Computed values

monoclinic TaGaO4 [No. 12] / SevenNet-l3i5+D3(BJ) (machine-learned potential) / elastic-constant Debye temperature T_D: 423.9 K
tetragonal ZnAgCu2 [No. 123] / DFT-r2SCAN / density of states N(E) averaged over approximately E_F ± 0.2 eV: 0.270 states/eV per atom / mean Fermi velocity ⟨v_F⟩: 10.82 10⁵ m/s / direction-averaged ω_p: 8.775 eV / intraband plasma energy for polarisation parallel to the c axis: 8.426 eV / product of resistivity and electron mean free path along the c direction: 8.840 10⁻¹⁶ Ω m²
NbPt [P4/mmm] / HISS / theoretical bandgap: 0.00 eV [observed: NbPt (phase not stated): band gap 0 eV (a metal, no gap)]
cubic MoSi [No. 221] / DFT-PBEsol / mean atomic volume: 13.8 A^3/atom
tetragonal CaNaAsO4 [No. 82] / DFT-PBEsol / mean atomic volume: 17.4 A^3/atom [observed: CaNaAsO4 (Pnma): volume 14.32 Å³/atom (173 K, diffraction)]
tetragonal Ga3RuSr [No. 107] / AM05 / ΔH_f: -0.28 eV per atom
cubic AlPd [No. 198], +1% (001) biaxial strain / DFT-PBEsol / lowest optical phonon frequency at Γ (imaginary shown as negative): 124.8 cm^-1
orthorhombic ordered Ga0.75Al0.25P0.5Sb0.5 [No. 25] / DFT (LDA) / transverse wave speed c_T in a polycrystalline solid: 2.953 km/s / elastic-constant Debye temperature T_D: 340.2 K